DFT results

According to r²SCAN+rVV10, Y3P2Te (P-3m1) has a calculated bandgap energy of 0.00 eV.

According to hybrid DFT (HSE06), CdGa2SnAs4 (I-4) has a calculated direct band gap of 0.56 eV.

According to r²SCAN+rVV10, BiPdSe3Y4 (R3m, No. 160) has a bandwidth of hyperbolic dispersion of 0.00 eV, a chroma of 4, a L* colour parameter of 65, a color coordinate a* of 0.00, a CIE b* of 4 and a minimum principal-axis plasma energy ħω_p,min of 2.14 eV.

At the r²SCAN+rVV10 level, CaI2Te3Y3 (R3m, No. 160) shows a magnetic moment of 0.00 Bohr magnetons per atom.

At the r²SCAN+U+rVV10 level, F7MnRbZr (010) (Cmcm, No. 63) shows a VBM depth below vacuum of 5.47 eV.

According to DFT (r2SCAN), Ra8Hg4Sn3Bi (Pmm2) has a mean atomic volume of 42.9 Å^3/atom.

According to hybrid DFT (HSE06), Ge2LuRh (Pnma, No. 62) has a calculated bandgap energy of 0.00 eV.

At the DFT (r2SCAN) level, Cs6HfO8Rb2Sn (P21, No. 4) shows a mean atomic volume of 25.4 Å^3/atom.

At the DFT (r2SCAN) level, Ge4La3N11Ti2 (201) (P4bm, No. 100) (remark: may be polar) shows a surface energy σ of 1.62 J m-2.

At the r²SCAN, intrinsic part, bands filled at 300 K level, SbTaTiW (Pmmm, No. 47) shows a σSH (r2SCAN, spin ∥ spin current) of 92 ħ/e S/cm and an intrinsic spin Hall conductivity calculated with r²SCAN of -595 ħ/e S/cm.

According to r²SCAN+rVV10, AsCsInSb3 (P1, No. 1) has a D_calc of 5.03 g cm⁻³, an E_hull (compound itself excluded from the hull) of 33 meV/atom and an atomisation energy per atom of 2.79 eV per atom.

At the HSE06, on the structure from r²SCAN+U level, CuGd2MnO6 (P21/m, No. 11) shows an ε∞ of 5.54.

According to DFT (r2SCAN), BaC (C2/m, No. 12) has a maximum local magnetic moment of 0.05 μ_B, a saturation magnetization of 0.00 T and an absolute spin polarisation at the Fermi level of 0.00 %.

At the DFT (r2SCAN) level, Cr2O5Si (001) (I41/amd, No. 141) shows a surface energy σ of 1.68 J m-2.

According to r²SCAN+U, MgMnO3 (Cmcm, No. 63) has a D_calc of 4.69 g cm⁻³ and an E_hull (compound itself excluded from the hull) of 100 meV/atom.

At the r²SCAN+rVV10 level, Ag2CdMg2Te4 (001) (C2/m, No. 12) shows a surface energy σ of 0.45 J m-2.

According to DFT (PBEsol), BNi6Si2 (P-62m, No. 189) has a bulk resistivity at room temperature of 23.2 micro-ohm cm.

At the linear response in LDA level, N7Ti8 (Fm-3m, No. 225) shows a Stoner factor (maximum value) of 0.52.

In experiments on BeO (P63mc), the band gap is 10.6 eV. At the evGW0 from r²SCAN level, alpha-beryllia shows an Eg^dir (evGW₀) of 11.51 eV.

At the DFT (r2SCAN) level, BaBiRb (P-62m, No. 189) shows an E_f of -0.84 eV per atom.

According to r²SCAN+rVV10, the (211) surface of MgCdI4 (I-4) has a surface energy σ of 0.32 J m-2.

At the DFT (r2SCAN) level, RbTeO3 (I4mm) shows a calculated bandgap energy of 0.68 eV.

According to DFT (r2SCAN), AlBeO6ScTi (P212121, No. 19) has a K0 of 209 GPa.

According to G0W0@r²SCAN (with r²SCAN's spin-orbit coupling added), B2O6RhSc (R-3, No. 148) has a calculated spin-orbit-corrected G0W0 minimum direct gap of 4.05 eV and a lowest direct bandgap relative to the fundamental bandgap (one-shot GW with spin-orbit interaction) of 0.12 eV.

When Al (Fm-3m) is measured, the volume is 16.60 Å³/atom (diffraction). According to DFT (r2SCAN), Al (Fm-3m) has a mean atomic volume of 15.9 Å^3/atom.

At the r²SCAN+U level, BiNiO4 (I41md, No. 109) shows a D_calc of 7.82 g cm⁻³ and an E_hull (compound itself excluded from the hull) of 97 meV/atom.

At the r²SCAN+rVV10 level, Pt2InBi (P-6m2) shows a magnetic moment of 0.00 Bohr magnetons per atom.

At the r²SCAN+rVV10 level, arsenic(III) sulfide (As2S3) (P63cm, No. 185) shows a magnetic moment of 0.00 Bohr magnetons per atom.

According to DFT (r2SCAN), Li4TaNb3O12 (R3) has a K0 of 121 GPa.

At the DFT (r2SCAN) level, N3SrZr2 (P-3m1, No. 164) shows a mean atomic volume of 13.6 Å^3/atom.

According to r²SCAN+U, CuOTl (P4/nmm, No. 129) has a calculated direct band gap of 0.59 eV.

At the linear response in r²SCAN level, NTc3 (P-6m2, No. 187) (spin-orbit: if heavy) shows an electron-phonon coupling constant of 0.52.